DFT results

When MnFe4 intermetallic in I4/mmm ((001) in-plane biaxial strain of +1%) is calculated with DFT (PBE) (remark: doubtful), the volume is 11.5 Å³/atom.
When the cadmium mercury sulfide CdHg2S3 in C222 is calculated with DFT-LDA, the volume is 24.6 Å³/atom.
We ran DFT-LDA on YSc2As3 in P4/mmm and found that its volume is 20.6 Å³/atom.
When anhydrous zinc sulfate (ZnSO4) in I-4 is calculated with DFT (PBE), the volume is 15.9 Å³/atom. Measurements on ZnSO4 (Pnma) find a volume of 11.55 Å³/atom (diffraction).
We ran SevenNet-l3i5 (machine-learned potential) on wurtzite SiGe in P63mc and found that its volume is 21.9 Å³/atom.
We ran PET-OMat-S (machine-learned potential) on nickel orthotitanate (Ni2TiO4) in Fd-3m and found that its volume is 10.6 Å³/atom.
We ran DFT (PBE) on RuCu2 in I4/mmm and found that its volume is 12.7 Å³/atom.
When ZnSe in P4/nmm is calculated with PBE+D3(BJ), the volume is 21.5 Å³/atom. In experiments on ZnSe (F-43m), the volume is 22.76 Å³/atom (diffraction).
When WMnZn intermetallic in Ama2 is calculated with r2SCAN meta-GGA, the volume is 13.0 Å³/atom.
When Mo2SeTe3 in Pm is calculated with rev-vdW-DF2, the volume is 24.3 Å³/atom.
We ran DFT (PBEsol) on titanium orthosilicate (TiSiO4) in C2 ((001) in-plane biaxial strain of +1.5%) and found that its volume is 20.8 Å³/atom.
When Heusler MnFe2Al in Fm-3m (+0.8% uniaxial strain along [110]) is calculated with CHGNet 0.3.0 (machine-learned potential) (remark: not the ground state), the volume is 11.4 Å³/atom.